First-principles data

Compound; Space group; System; Functional; Remark; Result; measured
InAl4AsSb4; No. 160; under uniaxial strain of +1.5% in the [11-20] direction; CHGNet 0.3.0 (machine-learned potential); without LO-TO splitting; highest zone-center phonon frequency 264 cm-1; -
Sr4CaTe5; I4/mmm; -; r²SCAN+rVV10; -; hole mass (harmonic mean over directions) 0.371 m_e; -
AlB3N4; No. 8; under uniaxial strain of -0.8% in the [100] direction; r²SCAN+rVV10; -; calculated band gap 3.10 eV; -
SiSnO4; No. 65; -; r2SCAN; -; "density 5.923 g/cm³; mean distance to the nearest neighbour 1.833 Å; lattice constant a 6.251 Å; lattice constant b 6.422 Å; lattice constant c 2.945 Å; mean distance from the Si site to its 6 nearest neighbours 1.826 Å"; -
ScInS2; R-3m; -; optB88-vdW; -; elastic Debye temperature 314.2 K; -
Sn3GeSi; R3m; +5.4% shear strain between [1-100] and [0001]; r2SCAN; without LO-TO splitting; highest zone-center phonon frequency 359 cm-1; -
Ag2HgSnS2Te2; No. 42; -; PBEsol; -; formation energy -0.15 eV/atom; -
Ga2TeSe2; No. 8; -; vdW-DF2; -; volume 31.3 Å³/atom; Ga2TeSe2 (I41md): volume 28.26 Å³/atom (diffraction)
MgNb2Rh3; No. 123; -; HSE06; -; lowest optical phonon at the zone centre (negative if imaginary) 84.39 cm⁻¹; -
AlB3N3P; No. 160; -; MACE-MPA-0 (machine-learned potential); -; "shear modulus (Hill average) 108.9 GPa; Young's modulus (Hill average) 282.9 GPa; elastic constant C11 361.6 GPa; elastic constant C12 152.4 GPa; elastic constant C13 134.8 GPa; elastic constant C33 579.5 GPa"; -
Na2CsNbO4; I-42m; -; HSE06; -; lowest optical phonon at the zone centre (negative if imaginary) 90.52 cm⁻¹; -
Sn2TiS3Se3; P3m1; at 1 GPa; HSE06; -; calculated smallest direct gap 1.067 eV; -